Computed values

Within SevenNet-l3i5 (machine-learned potential), Co2Rh2Y4BC (I4/mmm) (under uniaxial strain of -0.5% in the [001] direction) is found to have a cell volume per atom of 18.1 Å^3/atom.

Al4GaBAs6 (P3m1) was studied in PET-OMAD-S (machine-learned potential), where its cell volume per atom equals 21.3 Å^3/atom.

Within DFT-PBEsol, WTeO6 (P6/mmm) is found to have a cell volume per atom of 14.8 Å^3/atom.

PbCdAs2 (Ama2) was studied in r2SCAN+D3(BJ), where its cell volume per atom equals 29.6 Å^3/atom.

Pt6CoW (Fmmm) was studied in PET-OMat-S (machine-learned potential), where its cell volume per atom equals 15.1 Å^3/atom.

Mo4Ta2C3 (Cm) was studied in DFT-r2SCAN, where its cell volume per atom equals 12.9 Å^3/atom.

Within DFT-HSE06, Ga2Al5P4As3 (R3m) (+1% biaxial strain in the (10-10) plane) is found to have a cell volume per atom of 21.7 Å^3/atom.

Within DFT-HSE06, V3Ta5N8 (Amm2) is found to have a cell volume per atom of 9.8 Å^3/atom.

strontium aluminum tantalate (P4/mmm) (P4/mmm ordering, 67% unlike pairs) was studied in DFT-HSE06, where its cell volume per atom equals 11.9 Å^3/atom.

Within r2SCAN+rVV10, Y2Fe2In (Cmmm) (+1.6% biaxial strain in the (010) plane) is found to have a cell volume per atom of 20.8 Å^3/atom.

Sn2CdPbTe4 (I4/mmm) was studied in DFT-r2SCAN, where its cell volume per atom equals 31.8 Å^3/atom.

Within r2SCAN+rVV10, AuNiNb6 (Pm-3) is found to have a cell volume per atom of 16.9 Å^3/atom.

B2 MoW (Pm-3m) (under biaxial strain of -1% in the (001) plane) was studied in TPSS, where its cell volume per atom equals 15.5 Å^3/atom.

magnesium manganite (Cmcm) was studied in DFT-PBEsol, where its cell volume per atom equals 9.3 Å^3/atom. In the lab, MgMn2O4 (I41/amd) shows a volume of 10.88 Å³/atom (diffraction).

Within PET-OMat-S (machine-learned potential), Ti4HfC5 (R-3m) (under uniaxial strain of +1.5% in the [11-20] direction) is found to have a cell volume per atom of 10.8 Å^3/atom.

Within DFT-HSE06, strontium iodide (P63/mmc) is found to have a cell volume per atom of 39.1 Å^3/atom. Measurements on SrI2 (Pbca) find a volume of 41.45 Å³/atom (diffraction).